Simulation summary

r²SCAN predicts that the point defect V_Mg^{×} in BaMg2InGa (I4mm) (supercell of 25 atoms) has a N(E) within ~0.4 eV of EF of 0.553 states/eV per atom.
rev-vdW-DF2 gives the point defect Bi_Hf (5-fold site) in Hf3S4Te2 (C2/m) (1 out of 9) (remark: doubtful: the average over energy may be far from the value at the Fermi level itself, and can even change the other way) a N(E) within ~0.4 eV of EF of 0.147 states/eV per atom.
TASK gives the point defect V_Au^{×} (12-fold site) in SrAu3Sn2 (P-1) (supercell of 24 atoms) a N(E) within ~0.4 eV of EF of 0.304 states/eV per atom.
r²SCAN gives the point defect Cu_i^{×} in CaCu2Zn9 (P6/mmm) (supercell of 36 atoms) a N(E) within ~0.4 eV of EF of 0.230 states/eV per atom.
r²SCAN gives a neutral Ga-on-Y antisite in Y3RhGa3Si2 (P31m) (27-atom cell) a N(E) within ~0.4 eV of EF of 0.302 states/eV per atom.
r²SCAN+SOC predicts that Ta2Nb5Pd (I4/mmm) has a N(E) within ~0.4 eV of EF of 0.986 states/eV per atom.
TM gives the point defect Li_i^{×} in Hf2TiV2Se10 (P-3m1) (supercell of 45 atoms) a N(E) within ~0.4 eV of EF of 0.485 states/eV per atom, a spin polarisation near the Fermi level of 55.80 %, a total spin magnetic moment of the cell of 6.708 μB and a largest on-site spin moment of 1.370 μB.
HSEsol gives the point defect H_i^{×} in La5Zn3 (P4/mmm) (supercell of 32 atoms) a N(E) within ~0.4 eV of EF of 0.800 states/eV per atom.
PBEsol predicts that the point defect Ca_Sc in rock salt scandium mononitride (1 out of 27) has a N(E) within ~0.4 eV of EF of 0.115 states/eV per atom.
HSE06 gives the point defect Pb_In in rock salt indium(III) arsenide (Fm-3m) (1 out of 16) a N(E) within ~0.4 eV of EF of 0.478 states/eV per atom.
PBEsol gives the point defect V_Sb^{×} in SrAu4Sb (F-43m) (supercell of 24 atoms) a N(E) within ~0.4 eV of EF of 0.358 states/eV per atom.
LDA gives the point defect Ti_Mo^{×} (next to 5 S and 1 Se) in TiMoS2Se2 (Pm) (supercell of 24 atoms) a N(E) within ~0.4 eV of EF of 0.465 states/eV per atom.
r²SCAN gives the point defect V_Rh^{×} (site 2 of 2) in HfNbRh6 (P4/mmm) (supercell of 32 atoms) a N(E) within ~0.4 eV of EF of 0.768 states/eV per atom.
r²SCAN predicts that the point defect V_Y^{×} (14-fold site) in Y4AuAl3 (P4/mmm) (supercell of 32 atoms) has a N(E) within ~0.4 eV of EF of 0.505 states/eV per atom.
r²SCAN gives η-manganese(II) nitride a N(E) within ~0.4 eV of EF of 0.317 states/eV per atom and a largest on-site spin moment of 3.516 μB. In the lab, Mn3N2 (I4/mmm) shows an ordered moment of 3.4 μB (for Mn, 11 K, neutron powder diffraction).
vdW-DF3-opt1 gives the point defect Cl_S (site 1 of 3) in a sheet of TaWS3Se (1 out of 18) a N(E) within ~0.4 eV of EF of 0.374 states/eV per atom.
PBEsol gives the point defect Kr_i^{×} in La2Pd6BSn (C2/m) (supercell of 30 atoms) a N(E) within ~0.4 eV of EF of 0.450 states/eV per atom.
MS1 gives HfCrSi (Pnma) a N(E) within ~0.4 eV of EF of 0.468 states/eV per atom.
N12 predicts that MgHf3Pd12 (P4/mmm) (remark: doubtful) has a N(E) within ~0.4 eV of EF of 0.345 states/eV per atom.
r²SCAN gives Cr2GaSe4 (Fd-3m) a N(E) within ~0.4 eV of EF of 0.325 states/eV per atom, a spin polarisation near the Fermi level of 48.09 % and a largest on-site spin moment of 3.320 μB.
optB88-vdW gives Zr2TaNbTe8 (P-3m1) a N(E) within ~0.4 eV of EF of 0.509 states/eV per atom.
r²SCAN+SOC gives the point defect V_Pd^{×} (site 3 of 5) in Pd12Ag3Cu (P4/mmm) (supercell of 32 atoms) a N(E) within ~0.4 eV of EF of 0.942 states/eV per atom.
r²SCAN predicts that MgLaNi2Si2 (P-3m1) has a N(E) within ~0.4 eV of EF of 0.572 states/eV per atom.
MS-B86bl gives lead(IV) oxide (PbO2) (Pnma) a N(E) within ~0.4 eV of EF of 0.604 states/eV per atom.